First-principles data

Task: estimate the HSE06 result for LiBF₄ (Cmcm, No. 63).
Answer: calculated band gap 10.82 eV

Task: estimate the PET-MAD-S 1.6 (machine-learned potential) result for Nb2WMo (P4mm).
Answer: energy of formation -0.03 eV/atom

Task: estimate the PET-OMat-S (machine-learned potential) result for NbCoPb (F-43m).
Answer: volume 18.6 Å³/atom

Q: What does MACE-MPA-0+D3(BJ) (machine-learned potential) give for MgHfN₂ (I4̄2d, No. 122)?
A: The energy of formation is -1.43 eV/atom.

Q: What does r2SCAN give for SrCaCu2Si2 (P4mm)?
A: The energy of formation is -0.38 eV/atom.

Task: estimate the r2SCAN result for SrAsH (R3m, No. 160).
Answer: density 4.040 g/cm³, mean distance to the nearest neighbour 1.947 Å, lattice constant a 4.767 Å, lattice constant c 10.25 Å and mean distance from the As site to its first shell of neighbours 1.541 Å

Q: What does r2SCAN give for Ca2PtPd (Fm-3m)?
A: The lowest optical phonon at the zone centre (negative if imaginary) is 68.98 cm⁻¹.

Task: estimate the rVV10 result for C6H4ClNO2 (P1) (at 3 GPa).
Answer: lowest optical phonon at the zone centre (negative if imaginary) 86.77 cm⁻¹

Q: What does PBEsol give for Ca₂CdS₃ (Immm, No. 71)?
A: The mean electron mass is 0.44 m_e.

Task: estimate the HSE06 result for CdYAsSe (R3m) (remark: doubtful: it includes the strain energy of another functional's geometry).
Answer: energy of formation -1.01 eV/atom

Task: estimate the Stillinger-Weber (force field) result for HgZnTe2 (P-4m2) (-1.5% biaxial strain in the (001) plane).
Answer: volume 30.5 Å³/atom

Task: estimate the GAM result for Be₂CuInTe₄ (I4̄2m, No. 121) (fixed Be₂CuGaTe₄ cell).
Answer: mean electronic relative permittivity 9.241 and long-wavelength refractive index (mean over directions) 3.040

Q: What does r2SCAN+rVV10 give for BaTiV₂O₈ (P3̄m1, No. 164) (remark: doubtful)?
A: The hole mass (harmonic mean over directions) is 2.146 m_e.

Task: estimate the LDA result for CsNaMg₂As₂ (P4mm, No. 99).
Answer: volume 27.2 Å³/atom

Q: What does r2SCAN give for SrRu2O6 (P-31m) (+0.75% shear strain between [1-100] and [0001]) (remark: without LO-TO splitting)?
A: The top optical phonon is 668 cm-1.
Experiment gives unstrained SrRu2O6 (layered hexagonal, Ru honeycomb, P-31m) a highest zone-centre phonon of 632.5 cm⁻¹ (powder, 300 K, polarized Raman).

Q: What does MACE-MPA-0 (machine-learned potential) give for Sr₂P₂O₂S₃ (C2/m, No. 12) (remark: without LO-TO splitting)?
A: The top optical phonon is 869 cm-1.

Q: What does PBEsol give for SrZrP2O8 (P-3m1)?
A: The calculated band gap is 3.72 eV.

Task: estimate the LDA+SOC result for L12 PdAu₃ (remark: doubtful).
Answer: density of states within about 0.2 eV of the Fermi level 0.355 states/eV per atom and mean Fermi velocity 7.603 10⁵ m/s

Task: estimate the PBEsol result for KMg₂Cd₂Sb₃ (R3̄m, No. 166).
Answer: volume 29.9 Å³/atom

Task: estimate the LAK result for fluorite-type BaBr2 (Fm-3m).
Answer: energy of formation -2.71 eV/atom
In the lab, BaBr2 (Pnma) shows a formation enthalpy of -180.38 kcal/mol (298 K).

Task: estimate the HSE06 result for CoIn (Pm3̄m, No. 221).
Answer: density of states within about 0.2 eV of the Fermi level 0.519 states/eV per atom, spin polarisation near the Fermi level -53.47 % and largest spin moment on one atom 1.855 μB

Task: estimate the PBEsol result for Mo2PtNi (Pmmm) (remark: without LO-TO splitting).
Answer: top optical phonon 262 cm-1

Q: What does r2SCAN give for Rb₂YGaBr₆ (R3̄, No. 148) (fixed Rb₂ScGaBr₆ cell)?
A: The mean distance to the nearest neighbour is 2.908 Å and the mean distance from the Y site to its 6 nearest neighbours is 2.768 Å.

Q: What does r2SCAN+D3(BJ) give for ordered Sn₀.₅Ge₀.₅O₂ (Cmmm, No. 65) (-1.5% equibiaxial strain in (001))?
A: The calculated smallest direct gap is 1.920 eV.

Task: estimate the AM05 result for TaHfMo2P4 (Amm2).
Answer: volume 15.1 Å³/atom

Task: estimate the r2SCAN result for LuLiO₂ (P6₃/mmc, No. 194) (remark: without LO-TO splitting).
Answer: top optical phonon 907 cm-1

Q: What does LC-ωPBE give for Lu2S2Se (Immm)?
A: The calculated band gap is 7.28 eV.

Task: estimate the r2SCAN result for Cd2Zn2S3Se (Amm2).
Answer: energy of formation -0.86 eV/atom

Task: estimate the r2SCAN result for ordered SrS₀.₂₅Se₀.₇₅ (R3̄m, No. 166).
Answer: volume 30.0 Å³/atom

Q: What does PBEsol give for Ni2AgSn2 (P3m1) (remark: without LO-TO splitting)?
A: The top optical phonon is 243 cm-1.

Task: estimate the AM05 result for Nb3Ir (Pm-3n).
Answer: density of states within about 0.2 eV of the Fermi level 0.673 states/eV per atom

Task: estimate the LDA result for MgTi₂Zr (P4mm, No. 99) (remark: doubtful).
Answer: mean Fermi velocity 2.099 10⁵ m/s